Computed values

With PBE, we obtain for KZnSb (P63/mmc) a volume of 32.4 Å³/atom. In experiments on KZnSb (P63/mmc), the volume is 31.24 Å³/atom (diffraction). Calculations on Cu1 P3 Si2 (Imm2, #44) with r2SCAN+rVV10 yield a volume of 17.7 Å³/atom.